We ran HSE06 on BeB2O4 (space group Pmn2_1) and found that its calculated minimum direct energy gap is 9.73 eV.
We ran r2SCAN on Pt3RhO5 (space group P4_2/m) and found that its formation energy per atom is -0.60 eV/atom.
When orthorhombic cesium perchlorate (non-spin-polarized) is calculated with r2SCAN, the density ρ is 3.32 g cm⁻³ and the cohesive energy per atom is 2.98 eV/atom. Measurements on CsClO4 (Pnma) find a density of 3.327 g/cm³ (298 K).
When Sc2PtAl (311) (space group Fm-3m) is calculated with r2SCAN, the surface energy per unit area is 1.31 J m-2.
We ran r2SCAN on Sm2Zr3Ge4 (space group P2_1/c) and found that its bulk modulus B is 106 GPa.
We ran HSE06 on KPbP (space group P6_3mc) and found that its calculated E_g is 0.93 eV.
We ran r2SCAN on Nb2W6Mn (11-22) (space group P-3m1) and found that its surface energy per unit area is 3.39 J m-2.
We ran r2SCAN on CoSc2VN4 (space group P-1) and found that its density ρ is 5.37 g cm⁻³, its formation energy with respect to competing phases is 99 meV atom⁻¹ and its cohesive energy per atom is 5.91 eV/atom.
We ran r²SCAN+rVV10 on Zr2SnO5 (space group P2_1/c) and found that its density ρ is 6.04 g cm⁻³, its formation energy with respect to competing phases is 25 meV atom⁻¹ and its cohesive energy per atom is 6.90 eV/atom.
We ran r2SCAN on MnN2 (space group Fd-3m) and found that its density ρ is 2.36 g cm⁻³, its cohesive energy per atom is 3.85 eV/atom and its total density of states (TDOS) at E_F is 0.407 per eV per atom.
We ran r2SCAN on ZrGaSi2 (space group I4/mmm) and found that its density ρ is 5.58 g cm⁻³, its formation energy with respect to competing phases is 257 meV atom⁻¹, its cohesive energy per atom is 4.71 eV/atom and its total density of states (TDOS) at E_F is 0.50 per eV per atom.
When Mg2Fe2Re2O9 (space group P-3c1) is calculated with r2SCAN, the density ρ is 7.21 g cm⁻³, the formation energy with respect to competing phases is 65 meV atom⁻¹ and the cohesive energy per atom is 5.52 eV/atom.
When ScMoO4F (space group Pnma) is calculated with G0W0 from r²SCAN, before the exciton, the calculated fundamental gap from G0W0 without electron–hole interaction is 6.64 eV.
We ran r2SCAN on CsNiO2 (space group I-42d) and found that its formation energy per atom is -1.23 eV/atom.
We ran r2SCAN on Sc2Ag3Ge3 (space group Amm2) and found that its formation energy per atom is -0.42 eV/atom.
When NaMn2P2 (space group P-3m1) is calculated with r2SCAN, the atomic volume is 19.2 Å³/atom.
We ran r2SCAN on RbRaAs (space group Pnma) and found that its density ρ is 5.13 g cm⁻³, its formation energy with respect to competing phases is -50 meV atom⁻¹ and its cohesive energy per atom is 2.57 eV/atom.
We ran r²SCAN+DMFT at 600 K with a fixed double counting on YZr2NbFe8 (space group P-4m2) (double counting: fixed, bands: r2scan, kelvin: 600) and found that its magnetic-ion character at the poorer band edge in DMFT, set to 0 if gapless or if a wide band determines the gap is 0.00 %.
We ran r²SCAN+rVV10 on a (001) slab of phosphorus pentabromide (PBr5) (space group P4/nmm) and found that its IP is 7.09 eV.
When YPSe3 (space group P21) is calculated with r²SCAN+rVV10, the formation energy per atom is -1.13 eV/atom.
When MnAl3N4 (space group Cm) is calculated with r2SCAN, the atomic volume is 10.8 Å³/atom.
When HfMn3Co3Ru (space group R-3m) is calculated with r2SCAN, the maximum magnetic moment on an individual atom is 3.33 μB, the saturation magnetisation μ_0M_s is 1.40 T, the magnitude of the spin polarisation P at the Fermi energy is 68 % and the E(lowest non-FM order) − E(FM) is 42 meV per magnetic atom.
We ran r2SCAN on BaMg2Sn (space group Cmcm) and found that its density ρ is 4.19 g cm⁻³, its cohesive energy per atom is 2.61 eV/atom and its total density of states (TDOS) at E_F is 0.04 per eV per atom.
We ran HSE06 on TcTe2O6 (space group P4bm) and found that its calculated minimum direct energy gap is 2.78 eV.
We ran the RPA on the volume (on r²SCAN's orbitals) on CoAlB3O7(OH) (space group Fmm2) and found that its RPA atomic volume is 7.12 Å³/atom.
When Ca4MgPdSi2 (411) (space group I4/mcm) is calculated with PBEsol, the E_vac − E_F is 3.03 eV.
When a (001) slab of bismuth phosphate (BiPO4) (space group I4_1/a) is calculated with r2SCAN, the surface energy per unit area is 0.59 J m-2.
When the (10-11) surface of WB4 (space group P63/mmc) is calculated with r2SCAN, the E_vac − E_F is 5.11 eV.
When chalcopyrite AgInS2 (space group I-42d) is calculated with r²SCANh, the calculated E_g is 1.47 eV. In experiments on it, the band gap is 1.87 eV (300 K).
When CoRhBi (space group P4/nmm) is calculated with r²SCAN+rVV10, the maximum magnetic moment on an individual atom is 2.04 μB, the saturation magnetisation μ_0M_s is 0.51 T and the magnitude of the spin polarisation P at the Fermi energy is 32 %.
When NaTaNb2N4 (space group Pmma) is calculated with r2SCAN, the bulk modulus B is 267 GPa.
When Li3Mn4CuP4 (space group P-42m) is calculated with r2SCAN, the atomic volume is 15.7 Å³/atom.